With r2SCAN+D4, we obtain for CdI2-type SiS2 (space group #164) a calculated density of 2.78 g/cm3 and an E_hull (compound itself excluded from the hull) of 103 meV atom⁻¹. In experiments on SiS2 (orthorhombic, Ibam), the density is 2.04 g/cm³.
With r²SCAN, we obtain for K3AgWMo3O12 (space group #166) a formation energy from the elements of -2.10 eV atom⁻¹.
Calculations on InNbO2F (space group #99) with r²SCAN yield a formation energy from the elements of -2.18 eV atom⁻¹.
With HSE06, we obtain for Hg2As3P (space group P21) a theoretical E_gap of 1.10 eV.
With r²SCAN, we obtain for the (10-14) surface of Th3PoO8 (space group R-3m) a surface energy of 0.89 J/m2.
Calculations on the (11-20) MoAs2Te2 surface (space group #156) with r²SCAN yield a surface energy of 0.77 J/m2.
Calculations on Cu2Bi4Te (space group #166) with HSE06, intrinsic part, bands filled at 300 K yield a spin Hall conductivity σSH from the HSE06 hybrid functional of 482 ħ/e S/cm and a σSH (HSE06, spin ∥ spin current) of 127 ħ/e S/cm.
With r²SCAN, we obtain for PdAu4Be5 (space group P4/mmm) a modulus of elasticity in shear of 50 GPa and a modulus of elasticity in tension of 137 GPa.
Calculations on Pb3BiAuS5 (space group R3m) with rev-vdW-DF2 yield a mean atomic volume of 27.7 Å³/atom.
Calculations on Al6(C3H8N6)F20·2H2O (space group P1) (gap: HSE06, wavelength: 200, thickness: 500) with an independent-particle absorption spectrum (r2SCAN+rVV10, shifted to HSE06's gap) yield a theoretical absorption onset relative to the band gap of 0.06 eV and an optical birefringence at 200 nm of 1.478.
With r2SCAN+U, we obtain for FeNbO4 (space group #12) a modulus of elasticity in shear of 61 GPa and a modulus of elasticity in tension of 165 GPa.
With r²SCAN, we obtain for Na2Si2O5 (space group #80) a formation energy from the elements of -2.69 eV atom⁻¹. In the lab, Na2Si2O5 (β, P21/c) shows a formation enthalpy of -589.8 kcal/mol (298 K, form stable up to 951 K).
Calculations on ordered Hf0.5Zr0.5N (space group #194) with r²SCAN yield a mean atomic volume of 11.8 Å³/atom.
With r²SCAN, we obtain for Pt2Si (space group P-62m) a spin polarization P of the electric current (P < 0 for minority spin) of 0.00 %, an ωp,min over all directions of 3.63 eV, a free-carrier plasma frequency along the direction where it is highest of 4.54 eV, a resistivity × mean free path (ρλ) of 22.5 10⁻¹⁶ Ω m², a ρλ along the best axis of 16.7 10⁻¹⁶ Ω m² and a (ρλ)_max (worst axis) of 27.3 10⁻¹⁶ Ω m².
With r²SCAN, we obtain for Zr3GeO8 (space group I-42m) a BTE-calculated LTC along the a axis at 300 K using r2SCAN of 4.87 W/m-K, a b-axis lattice thermal conductivity at 300 K from the Boltzmann transport equation with r2SCAN of 4.87 W/m-K, a κph ∥ c (300 K, BTE, r2SCAN) of 3.82 W/m-K, a phonon MFP at 50% of cumulative κL at 300 K from the Boltzmann transport equation with r2SCAN of 9.6 nm, an isotopically pure average lattice thermal conductivity at 300 K (r2SCAN, BTE) of 4.55 W/m-K and a 4-phonon to total scattering rate ratio for heat-carrying modes (phonon BTE, r2SCAN, 300 K) of 9.0 %.
Calculations on Ti(NH3)2(CH4)F4·H2O (space group #1) with r2SCAN+rVV10 yield a mean atomic volume of 9.0 Å³/atom.
With r2SCAN+D4, we obtain for α-MoO3 (space group #62) a mean atomic volume of 12.6 Å³/atom. As measured, it has a volume of 12.68 Å³/atom (293 K, diffraction).
Calculations on CrRhF6 (space group R-3) (temperature: 300) with Boltzmann equation in the hybrid HSE06 yield a mean relative phonon linewidth at 300 K (BTE, HSE06) of 1.43 % and a relative coherence contribution to the lattice thermal conductivity at 300 K (BTE, HSE06) of 1.73 %.
With HSE06 with spin-orbit coupling where it matters, averaged at 300 K, over all directions, we obtain for Sr6PbFe4O10Br4Cl2 (space group #115) (carriers: holes) (remark: without spin-orbit coupling) an avg. mh* at the HSE06 level of 0.42 m_0.
With r²SCAN, we obtain for ZnMn3O7 (space group P63) a calculated density of 4.96 g/cm3, an E_hull (compound itself excluded from the hull) of 42 meV atom⁻¹ and a cohesive energy (E_coh) of 4.74 eV atom⁻¹.
Calculations on MnTe (space group #216) with r2SCAN+rVV10 with the gap of HSE06, with independent particles yield an extinction coefficient k of the film at 193 nm of 1.40 and a film refractive index at 193 nm of 2.42.
With r²SCAN, we obtain for TaNbN2 (space group P-6m2) a spin polarization P of the electric current (P < 0 for minority spin) of 0.00 %, an ωp,min over all directions of 0.89 eV, a free-carrier plasma frequency along the direction where it is highest of 1.17 eV, a resistivity × mean free path (ρλ) of 172.5 10⁻¹⁶ Ω m², a ρλ along the best axis of 147.9 10⁻¹⁶ Ω m² and a (ρλ)_max (worst axis) of 258.5 10⁻¹⁶ Ω m².
With r²SCAN, we obtain for CsInO2 (space group Pnma) a calculated density of 5.52 g/cm3, an E_hull (compound itself excluded from the hull) of 60 meV atom⁻¹ and a cohesive energy (E_coh) of 3.81 eV atom⁻¹.
Calculations on MgGa3ZrN5 (space group R3m) with r²SCAN yield a modulus of elasticity in shear of 94 GPa and a modulus of elasticity in tension of 241 GPa.
Calculations on BeWO4 (space group #216) with HSE06 yield a theoretical minimum direct band gap of 6.62 eV and a theoretical Eg^SOC of 6.27 eV.
Calculations on In3Se2 (space group #166) with r2SCAN+rVV10 yield a magnetic moment of 0.00 μ_B/atom.
Calculations on Ba4SrO4 (space group R-3m) with r2SCAN, for the best-conducting or the mean polarisation yield a lowest plasmon energy for the most conductive or the average polarisation of 1.84 eV.
Calculations on AlV3O6F2 (space group Pmm2) with r2SCAN+U yield a formation energy from the elements of -2.83 eV atom⁻¹.
Calculations on TaWB2 (space group #26) with r²SCAN yield a modulus of elasticity in shear of 201 GPa and a modulus of elasticity in tension of 501 GPa.
Calculations on CaSnGe2Se4 (space group #115) with r2SCAN+rVV10 yield a mean atomic volume of 24.8 Å³/atom.
Calculations on CoIrAl6 (space group #187) with r²SCAN yield a formation energy from the elements of -0.54 eV atom⁻¹.
Calculations on Rb2CdZn2Sn2Sb6 (space group I-42m) (temperature: 300) with r²SCAN yield a κph ∥ c (300 K, BTE, r2SCAN) of 0.96 W/m-K.